Q: What does LDA give for B27-titanium monoboride?
A: The density of states N(E) averaged over approximately E$_{F}$ ± 0.2 eV is 0.512 states/eV per atom.

Q: What does PBE give for Hf3ZrO8 in P-1?
A: The ρ$_{calc}$ is 9.238 g/cm³, the mean distance to the closest neighbouring atom is 2.063 Å, the a-axis lattice constant is 6.356 Å, the lattice parameter b is 6.358 Å and the unit cell dimension c is 7.195 Å.

Q: What does PBEsol give for Br1 Cs1 F2 Tl1 in Imm2?
A: The atomic volume is 26 Å^3/atom.

Task: estimate the PBE+D3(BJ) result for Bi2Sb2S3Te3 in Cm (-2% biaxial strain in the (010) plane).
Answer: atomic volume 28 Å^3/atom

Q: What does PBE give for Ag2 In1 O5 Sb1 in P4mm?
A: The density of states N(E) averaged over approximately E$_{F}$ ± 0.2 eV is 0.536 states/eV per atom.

Q: What does PBE+D3(BJ) give for aluminum chloride in C2/m?
A: The frequency of the lowest Γ-point optical mode (negative values denote imaginary frequencies) is 113.4 cm-1, the mean electronic dielectric constant ε$_{∞}$ is 3.095 and the n$_{avg}$ (long-wavelength limit, mean over directions) is 1.759.
When AlCl3 (C2/m) is measured, the refractive index is 1.56 (at 589 nm).

Q: What does LDA give for Mn1 Sn1 in P2$_{1}$3 (remark: doubtful: it includes the strain energy of another functional's geometry)?
A: The ΔE$_{f}$ is 0.3 eV/atom.

Q: What does r2SCAN give for simple cubic bismuth?
A: The B$_{0}$ is 51 GPa.
As measured, Bi (R-3m) has a bulk modulus of 31.5 GPa (298 K, isothermal).

Q: What does LDA give for L10 NiCu (+0.5% uniaxial strain along [110])?
A: The mean transverse normal strain is -0.204 %.

Q: What does PET-OMat-S (machine-learned potential) give for Br1 C2 Y3 in P-3m1 (+1.5% biaxial strain in the (0001) plane)?
A: The frequency of the lowest Γ-point optical mode (negative values denote imaginary frequencies) is 55.76 cm-1.

Task: estimate the PBE+D3(BJ) result for Al4 S1 Se2 Te1 in P3m1.
Answer: frequency of the lowest Γ-point optical mode (negative values denote imaginary frequencies) 21.79 cm-1, mean electronic dielectric constant ε$_{∞}$ 7.114 and n$_{avg}$ (long-wavelength limit, mean over directions) 2.667

Q: What does PBEsol give for S2 Se1 Te1 Zn4 in P3m1 (+1.5% uniaxial strain along [0001])?
A: The a-axis lattice constant is 3.941 Å, the unit cell dimension c is 13.19 Å, the ρ$_{calc}$ is 4.979 g/cm³, the mean distance to the closest neighbouring atom is 2.395 Å, the minimum first-shell distance around Zn is 2.338 Å and the largest Zn–ligand distance in the first coordination shell is 2.638 Å.

Q: What does SevenNet-0 (machine-learned potential) give for FeOsBi2I2 in P2/m?
A: The G$_{H}$ is 19.00 GPa and the aggregate Young's modulus Y (VRH) is 49.15 GPa.

Task: estimate the WC result for tellurium in Pm-3m (-2% biaxial strain in the (001) plane).
Answer: computed band gap 0.0 eV
In the lab, Te (P3121) shows a band gap of 0.34 eV (at 10 K, by optical absorption, on a single crystal).

Task: estimate the PBEsol result for wurtzite aluminum phosphide in P6$_{3}$mc (-1% uniaxial strain along [1-100]).
Answer: frequency of the lowest Γ-point optical mode (negative values denote imaginary frequencies) 97.89 cm-1, mean electronic dielectric constant ε$_{∞}$ 8.392 and n$_{avg}$ (long-wavelength limit, mean over directions) 2.897
Experimentally, unstrained AlP (F-43m) has an electronic permittivity of 7.54. Experimentally, unstrained AlP (zincblende, F-43m) has a refractive index of 3 (300 K).

Q: What does HSE06@PBE give for ordered AlTe$_{0.5}$Se$_{0.5}$ in P3m1?
A: The computed minimum direct band gap is 2.007 eV.

Task: estimate the PBEsol result for Ge2 Mo1 Ni1 Pd2 in P-4m2.
Answer: atomic volume 15 Å^3/atom

Task: estimate the PBE result for CdZnW2O8 in P2 (-0.8% biaxial strain in the (100) plane).
Answer: electron band mass 1.64 m0

Task: estimate the CHGNet 0.3.0 (machine-learned potential) result for rutile nickel fluoride in P4$_{2}$/mnm.
Answer: B$_{0}$ 69 GPa
Experimentally, it has a bulk modulus of 119.7 GPa (single crystal, Voigt-Reuss-Hill average of measured single-crystal constants).

Q: What does r2SCAN+D3(BJ) give for GaSe in P-6m2?
A: The ΔE$_{f}$ is -0.7 eV/atom.
In the lab, it shows a formation enthalpy of -159 kJ/mol, or -0.824 eV/atom (298 K).

Task: estimate the SevenNet-0 (machine-learned potential) result for As1 In6 P3 Sb2 in Pm.
Answer: atomic volume 30 Å^3/atom

Task: estimate the PBE result for As2 Cr1 K1 S7 in C2 (+0.8% biaxial strain in the (001) plane).
Answer: magnetic moment 0.3 μB/atom

Q: What does PBEsol give for RbLaAsCl in R3m (+0.5% biaxial strain in the (0001) plane)?
A: The ε$_{⊥}$ (normal to the (0001) plane) is -0.448 %.

Task: estimate the PBE+U result for MgS in P63mc.
Answer: electron band mass 0.26 m0

Task: estimate the PBEsol result for Al1 As1 Ga1 P1 in Cm (+1.5% uniaxial strain along [100]).
Answer: atomic volume 22 Å^3/atom

Task: estimate the PBE0 result for Au4SSe in Amm2.
Answer: computed band gap 1.7 eV

Task: estimate the PBE result for Ni1 Pd1 in C2/m.
Answer: atomic volume 13 Å^3/atom

Task: estimate the PBEsol result for ordered Mg$_{0.25}$Zn$_{0.75}$O in P-43m (+3% uniaxial strain along [001]).
Answer: energy relative to the unstrained structure 1.856 meV per atom

Task: estimate the SevenNet-0 (machine-learned potential) result for K5AuCO in R3m.
Answer: ΔE$_{f}$ 0.0 eV/atom

Task: estimate the PBE result for C8 Si7 Zr1 in P3m1.
Answer: ΔE$_{f}$ -0.2 eV/atom

Q: What does HSE06@PBE give for ordered Mg$_{0.5}$Zn$_{0.5}$O in Pmn2$_{1}$ (+1.6% biaxial strain in the (001) plane, other dimensions held)?
A: The computed minimum direct band gap is 3.434 eV.
In the lab, Mg0.5Zn0.5O (alloy, P63mc) shows a band gap of 4.5 eV (film).

Q: What does PBEsol give for Ba2 La1 Nb1 O6 in Pmm2?
A: The atomic volume is 18 Å^3/atom.
When Ba2 La1 Nb1 O6 (C2/m) is measured, the volume is 16.10 Å³/atom (diffraction).